Q: What does RPBE give for an Y$_2$TiN$_3$(001) slab (I4/mmm)?
A: The ΔE_N (RPBE) is 0.26 eV.

Task: estimate the DFT-r2SCAN result for monoclinic AlNbO4 (C2/m).
Answer: E$_{form}$ -3.1 eV per atom

Q: What does DFT-r2SCAN give for SrAl$_2$Se$_4$ (Cccm)?
A: The G-modulus is 21 GPa and the Young's modulus is 53 GPa.

Task: estimate the DFT-r2SCAN result for Pd4Ge (Cmmm).
Answer: G-modulus 51 GPa and Young's modulus 138 GPa

Q: What does DFT-r2SCAN give for Mg$_2$PdCu$_3$ (R$\bar{3}$m)?
A: The crystal density is 6.51 g/cm^3, the energy relative to the most stable decomposition products is 34 meV/atom, the cohesive energy E$_c$ is 3.47 eV per atom and the Fermi-level density of states is 0.28 per eV per atom.

Q: What does G0W0 with the Bethe-Salpeter equation (from r²SCAN) give for CsYMo2O8 (P2/c)?
A: The calculated G0W0+BSE optical gap is 4.36 eV, the lowest G₀W₀-BSE excitation energy at Q = 0 is 4.38 eV and the calculated exciton binding energy included in the optical gap is 1.55 eV.

When Mg (P63/mmc) is measured, the mean surface energy is 0.79 J/m².
Q: What does DFT-r2SCAN give for a Mg(001) slab (Im$\bar{3}$m)?
A: The surface energy is 0.8 J m-2.

Task: estimate the DFT-r2SCAN result for Hf$_3$TaC$_4$ (R$\bar{3}$m).
Answer: crystal density 13.11 g/cm^3, energy relative to the most stable decomposition products 10 meV/atom, cohesive energy E$_c$ 8.20 eV per atom and Fermi-level density of states 0.20 per eV per atom

Task: estimate the DFT-r2SCAN result for SrPd$_3$Bi$_2$ (C2/m).
Answer: K$_0$ 71 GPa

Task: estimate the DFT-r2SCAN result for a CaPdCu(112) slab (Pnma).
Answer: surface energy 1.0 J m-2

Q: What does r²SCAN+rVV10 give for a CaIn$_2$Se$_4$(110) slab (Fddd) (remark: perhaps lowered by a distortion)?
A: The surface energy is 0.5 J m-2.

Task: estimate the DFT-HSE06 result for Cd$_2$TiO$_4$ (Fd$\bar{3}$m).
Answer: calculated E$_{gap}$ 3.9 eV

Q: What does DFT-r2SCAN give for Sr$_7$CaRh$_8$Te$_8$O$_{48}$ (C2)?
A: The E$_{form}$ is -1.6 eV per atom.

Task: estimate the DFT-r2SCAN result for TbB12 (Fm-3m).
Answer: K$_0$ 225 GPa

Task: estimate the DFT-r2SCAN result for Ra$_3$Er$_2$O$_5$Br$_2$ (I4/mmm).
Answer: crystal density 7.97 g/cm^3 and energy relative to the most stable decomposition products -11 meV/atom

Q: What does r²SCAN+rVV10 give for ErBiCl6 (Amm2)?
A: The crystal density is 5.09 g/cm^3 and the energy relative to the most stable decomposition products is 5 meV/atom.

Q: What does DD-RSH-CAM with spin-orbit coupling give for orthorhombic BiTaO$_4$?
A: The calculated DD-RSH-CAM direct–fundamental gap difference E$_g$,dir − E$_g$ is 0.05 eV.

Q: What does DFT-r2SCAN give for Hf$_3$TiSn$_4$O$_{12}$ (Pm)?
A: The crystal density is 7.44 g/cm^3, the energy relative to the most stable decomposition products is 138 meV/atom and the cohesive energy E$_c$ is 6.18 eV per atom.

In the lab, GeO2 (P42/mnm) shows a formation enthalpy of -580.1 kJ/mol (298.15 K).
Task: estimate the DFT-HSE06 result for tetragonal GeO$_2$.
Answer: E$_{form}$ -1.7 eV per atom

When PrSn3 (Pm-3m) is measured, the formation enthalpy is -55.94 kcal/mol (AuCu3 type, 298 K, DTA).
Task: estimate the r²SCAN+rVV10 result for PrSn3 (Pm-3m).
Answer: E$_{form}$ -0.5 eV per atom

Q: What does DFT-r2SCAN give for Ni$_2$FeSe$_4$ (C2/m)?
A: The cell volume per atom is 18 Å³/atom.

Q: What does DFT-HSE06 give for K2NiF4-type Ca$_2$GeO$_4$?
A: The net magnetic moment μ is 0.0 μB/atom.

Task: estimate the r²SCAN (on a learned potential's structures, which DFT didn't relax again where its forces were small, with any size correction from that potential's own relaxations) result for Sc$_2$Co$_2$Al (Immm).
Answer: 3D percolation barrier for interstitial H migration 0.765 eV

Experimentally, YN (Fm-3m) has a volume of 14.65 Å³/atom (diffraction).
Q: What does DFT-r2SCAN give for B1 YN?
A: The cell volume per atom is 15 Å³/atom.

Q: What does the study of a defect (r²SCAN, along one configuration coordinate) give for Na$_{Sr}$ in Sr$_2$HfO$_4$ (P4$_2$/ncm)?
A: The Huang–Rhys parameter S of the defect center is 27.1 and the room-temperature spectral width of the acceptor emission is 0.663 eV.

Q: What does a fit to the RPA's screening (on r²SCAN's bands) give for Lu$_3$AlO$_6$ (R$\bar{3}$)?
A: The inverse screening length is 1.46 Å⁻¹.

Q: What does r²SCAN+D4 give for Zr$_3$TaSe$_8$ (P$\bar{3}$m1)?
A: The cell volume per atom is 25 Å³/atom.

Task: estimate the DFT-r2SCAN result for ZrPd$_2$ (I4/mmm).
Answer: G-modulus 32 GPa and Young's modulus 90 GPa

Task: estimate the HSE06, as a correction to r²SCAN+rVV10 result for the (100) surface of Zn2MnTa2O8 (C2/c).
Answer: ionisation energy calculated with HSE06 5.29 eV and hybrid-functional (HSE06) electron affinity at the most stable facet 1.33 eV

Q: What does DFT-r2SCAN give for Nd2PtO4 (I4/mmm)?
A: The cell volume per atom is 14 Å³/atom.

Q: What does r²SCAN+rVV10 give for K$_2$HfSe$_3$ (C2/m)?
A: The crystal density is 4.92 g/cm^3, the energy relative to the most stable decomposition products is -54 meV/atom and the cohesive energy E$_c$ is 4.35 eV per atom.

Task: estimate the DFT-r2SCAN result for La3Pd4Ga7 (C2/m).
Answer: net magnetic moment μ 0.0 μB/atom